{"compound": "YScAlN3", "space_group": "C2/m", "method": "MS2", "calculated smallest direct gap [eV]": 1.359}
{"compound": "In5Ga3Se5S3", "space_group": "Pm", "method": "DFT-LDA", "calculated smallest direct gap [eV]": 0.461}
{"compound": "H2Sb2HfO6", "space_group": "P-3m1", "method": "HSE06@PBE", "calculated smallest direct gap [eV]": 4.724}
{"compound": "SrCaZr2O6", "space_group": "P4/mmm", "method": "SCAN", "calculated smallest direct gap [eV]": 4.233}
{"compound": "In2TeSe", "space_group": "Cm", "system": "-2.4% uniaxial strain along [100]", "method": "HSE06@PBE", "calculated smallest direct gap [eV]": 0.872}
{"compound": "macedonite (PbTiO3)", "system": "+1.6% (001) biaxial strain, out-of-plane dimension fixed", "method": "HSE03", "calculated smallest direct gap [eV]": 3.261}
{"compound": "PdTe2", "system": "2D form, isotropic in-plane strain of +1%", "method": "HSE06@PBE", "calculated smallest direct gap [eV]": 1.900}
{"compound": "WMoS2Se2", "space_group": "P-6m2", "system": "under uniaxial strain of -0.5% in the [1-100] direction", "method": "PBE+D3(BJ)", "calculated smallest direct gap [eV]": 0.699, "observed": "WMoS2Se2 (alloy, P63/mmc): optical gap = 1.74 eV (nanostructure, UV-Vis absorbance)"}
{"compound": "4H-SnS2", "space_group": "P63mc", "system": "+1.6% biaxial strain in the (0001) plane, other dimensions held", "method": "GW (G₀W₀@PBE)", "calculated smallest direct gap [eV]": 2.244, "observed": "unstrained SnS2 (CdI2 type (C6), P-3m1): smallest direct gap = 2.88 eV (direct transition, optical absorption)"}
{"compound": "SnGe2SiO8", "space_group": "C2", "system": "under biaxial strain of +1.5% in the (100) plane", "method": "HSE06@PBE", "calculated smallest direct gap [eV]": 4.758}
{"compound": "wurtzite MgO", "space_group": "P63mc", "method": "DFT-LDA", "calculated smallest direct gap [eV]": 3.373, "observed": "MgO (Fm-3m): band gap = 7.77 eV"}
{"compound": "TiO2", "space_group": "P4_2/nmc", "system": "in the HfO2 lattice", "method": "GW (G₀W₀@PBE)", "calculated smallest direct gap [eV]": 3.199, "observed": "unstrained TiO2 (anatase, I41/amd): smallest direct gap = 3.98 eV (experiment quoted from earlier work)"}
{"compound": "Mg2Zn5S6Se", "space_group": "R3m", "system": "on the lattice of Cd2Zn5S6Se", "method": "mBJ", "calculated smallest direct gap [eV]": 3.128}
{"compound": "half-Heusler ZrCoSb", "method": "HSEsol", "calculated smallest direct gap [eV]": 2.514}
{"compound": "corundum-type Mg4Ta2O9", "space_group": "P-3c1", "system": "under biaxial strain of -1.2% in the (11-20) plane", "method": "HSE06@PBE", "calculated smallest direct gap [eV]": 6.072}
{"compound": "MnPS3", "space_group": "C2/m", "method": "TASK", "calculated smallest direct gap [eV]": 2.429, "observed": "band gap = 2.94 eV (layered MPS3 structure, 5 K, optical)"}
{"compound": "CdHg2Te3", "space_group": "C2", "system": "+1.5% uniaxial deformation along [100], cell otherwise fixed", "method": "HSE06@PBE", "calculated smallest direct gap [eV]": 0.991}
{"compound": "karrooite (MgTi2O5)", "system": "under biaxial strain of +2% in the (001) plane", "method": "DFT (PBE)", "calculated smallest direct gap [eV]": 2.692, "observed": "unstrained MgTi2O5 (pseudobrookite, Cmcm): band gap = 3.4 eV"}
{"compound": "ScAl3C3", "space_group": "P6_3/mmc", "method": "HSE06 hybrid DFT", "calculated smallest direct gap [eV]": 2.322}
{"compound": "MgZn3Te4", "space_group": "Amm2", "method": "r2SCAN meta-GGA", "calculated smallest direct gap [eV]": 1.792, "observed": "MgZn3Te4 (alloy, F-43m): band gap = 2.4 eV (UV-vis-NIR transmittance)"}
{"compound": "K2SiF6", "space_group": "Fm-3m", "system": "+1% biaxial strain in the (111) plane, other dimensions held", "method": "DFT-LDA", "calculated smallest direct gap [eV]": 7.695, "observed": "unstrained K2SiF6 (Fm-3m): optical gap = 9.6 eV (powder, 7.3 K, exciton peak in synchrotron VUV luminescence excitation spectrum)"}
{"compound": "Te2MoO9", "space_group": "P-3m1", "system": "at 5 GPa", "method": "HSE06@PBE", "calculated smallest direct gap [eV]": 2.402}
{"compound": "Ga2AlSbAs2", "space_group": "Cm", "system": "under biaxial strain of -1% in the (001) plane", "method": "SCAN", "calculated smallest direct gap [eV]": 0.781}
{"compound": "Cs6OCl4", "space_group": "R-3c", "method": "PBEsol+D3(BJ)", "calculated smallest direct gap [eV]": 1.965}
{"compound": "Y2O2Se", "space_group": "I4/mmm", "method": "PW91", "calculated smallest direct gap [eV]": 2.571}
{"compound": "Al5C3N", "space_group": "P63mc", "method": "HSE06@PBE", "calculated smallest direct gap [eV]": 2.591}
{"compound": "ZnSe", "method": "r2SCAN meta-GGA", "calculated smallest direct gap [eV]": 1.721, "observed": "band gap = 2.7 eV (zincblende, 298 K)"}
{"compound": "In3GaAlP5", "space_group": "R3m", "method": "PBE0", "calculated smallest direct gap [eV]": 2.297}
{"compound": "GaSc5N6", "space_group": "P-6m2", "system": "+3% uniaxial deformation along [0001], cell otherwise fixed", "method": "HSE06 hybrid DFT", "calculated smallest direct gap [eV]": 2.245}
{"compound": "orthorhombic SiSe2", "system": "+3% (100) biaxial strain, out-of-plane dimension fixed", "method": "DFT-LDA", "remark": "doubtful: it relaxed to a cell whose proportions differ from the given one's by over 8%", "calculated smallest direct gap [eV]": 1.701}
{"compound": "CsPbBr2Cl", "space_group": "P4/mmm", "system": "under biaxial strain of -2% in the (110) plane", "method": "DFT (PBEsol)", "calculated smallest direct gap [eV]": 1.026, "observed": "unstrained CsPbBr2Cl (alloy, Pnma): band gap = 2.59 eV"}
{"compound": "monoclinic NiP2", "system": "under biaxial strain of +1.6% in the (100) plane", "method": "WC", "remark": "doubtful: the k-points may have missed a band edge, or a crossing of bands", "calculated smallest direct gap [eV]": 0.258, "observed": "unstrained NiP2 (C2/c): optical gap = 0.73 eV (298 K)"}